LiZnSbO4 (I-4, tetragonal) | DFT-PBEsol (remark: doubtful: two programs disagree under PBEsol) | average lattice thermal conductivity at 300 K: 6.757 W/(m·K) | lattice thermal conductivity κ⊥ (normal to c) at 300 K: 4.687 W/(m·K) | lattice thermal conductivity parallel to c (300 K): 10.90 W/(m·K) | directionally averaged lattice thermal conductivity at 300 K without isotope scattering: 6.813 W/(m·K)
PbZn3SeTe3 (Pmm2, orthorhombic) | DFT-PBEsol | cell volume per atom: 30.3 Å³ per atom
LiYAuTl (F-43m) | SCAN | theoretical smallest direct gap: 1.147 eV
InAl4P5 (R3m, rhombohedral), at p = 1.5 GPa | DFT-PBEsol | cell volume per atom: 21.0 Å³ per atom
Cu2AlBSe4 (I-4), +3% uniaxial strain along [001] | PET-MAD-S 1.6 (machine-learned potential) | cell volume per atom: 19.4 Å³ per atom
WFe3Si2 (P4/mmm, tetragonal), under uniaxial strain of +0.75% in the [100] direction | DFT-r2SCAN | cell volume per atom: 11.1 Å³ per atom
L21 VRu2Si, at p = 7.5 GPa | r2SCAN+rVV10 (remark: not the ground state) | net spin moment: 0.25 μB/atom
NaKSe (R-3m, rhombohedral) | mTASK | theoretical smallest direct gap: 5.279 eV
MgScAgNi (F-43m), on the lattice of MgScPdNi | DFT-r2SCAN (remark: without LO-TO splitting) | ω_max(Γ): 295 cm^-1
TaNb2C3 (P-62c, hexagonal) | DFT-PBEsol | cell volume per atom: 11.9 Å³ per atom
ThTeF2 (Pmmn, orthorhombic), under uniaxial strain of -2.4% in the [001] direction | Hartree-Fock | strain energy Es: 3.870 meV/atom | uniaxial stress (tension positive): -2.505 GPa
CaMn2O8 (P-3m1) | MACE-MPA-0+D3(BJ) (machine-learned potential) | cell volume per atom: 15.6 Å³ per atom
rutile GeO2 (P42/mnm, tetragonal), sheared by +3% between the [001] and [100] axes | MACE-MPA-0 (machine-learned potential) (remark: without LO-TO splitting) | ω_max(Γ): 776 cm^-1 [expt.: unstrained GeO2 (rutile-type, P42/mnm): highest zone-centre phonon 873 cm⁻¹ (300 K, micro-Raman spectroscopy)]
In5GaNP4As (R3, rhombohedral) | DFT-PBEsol | transverse acoustic velocity vT in polycrystalline form: 2.570 km s⁻¹ | Debye characteristic temperature from elastic data: 300.9 K
Ba3Ti2S6 (I4/mmm, tetragonal), +1% (001) biaxial strain, out-of-plane dimension fixed | rev-vdW-DF2 | net spin moment: 0.05 μB/atom
Rb4TeSeS4 (Cm), on the lattice of Cs4TeSeS4 | r2SCAN+D3(BJ) | theoretical smallest direct gap: 1.425 eV
Cd4SeTe3 (I-42m) | HISS+SOC | theoretical smallest direct gap: 1.538 eV
Cd3Al3Sb3SO2 (Cm, monoclinic) | DFT-r2SCAN (remark: without LO-TO splitting) | ω_max(Γ): 680 cm^-1
CuAgSiSe3 (P21, monoclinic) | r2SCAN+D4 | E_form: -0.32 eV/atom
PbCdSn2Sb4 (I-4, tetragonal), -0.8% (001) biaxial strain | DFT-HSE06 | DOS near EF (about ±0.2 eV): 0.182 states/eV per atom | strain energy Es: 0.535 meV/atom | average in-plane stress (tensile positive): -0.282 GPa
tetragonal SrHfO3, +1.5% (110) biaxial strain | DFT-PBEsol | cell volume per atom: 13.8 Å³ per atom
W2IrPt (P4/mmm, tetragonal) | DFT-PBEsol (remark: without LO-TO splitting) | ω_max(Γ): 185 cm^-1
Hf2ZrIr6Pt3 (C2/m, monoclinic) | DFT-HSE06 | cell volume per atom: 15.4 Å³ per atom
Ba2SrMg (P4/mmm), on the lattice of Ba2SrZn | r2SCAN+D3(BJ) | DOS near EF (about ±0.2 eV): 1.194 states/eV per atom